Computed values

Q: What does PBE+D3(BJ) give for hexagonal NbWSe₄ (space group No. 187)?
A: The ΔE_f is -0.69 eV/atom.

Q: What does PET-OMat-S (machine-learned potential) give for B2 cesium iodide?
A: The ΔE_f is -1.64 eV/atom.
Measurements on it find a formation enthalpy of -346.6 kJ/mol, or -1.796 eV/atom (298.15 K, evaluated thermochemical data).

Q: What does SevenNet-0 (machine-learned potential) give for hexagonal CeCuSn (space group No. 194)?
A: The ΔE_f is -0.48 eV/atom.

Q: What does MACE-MPA-0 (machine-learned potential) give for a free-standing 2D crystal of tantalum(IV) sulfide (remark: doubtful: it includes the strain energy of another functional's geometry)?
A: The ΔE_f is -1.05 eV/atom.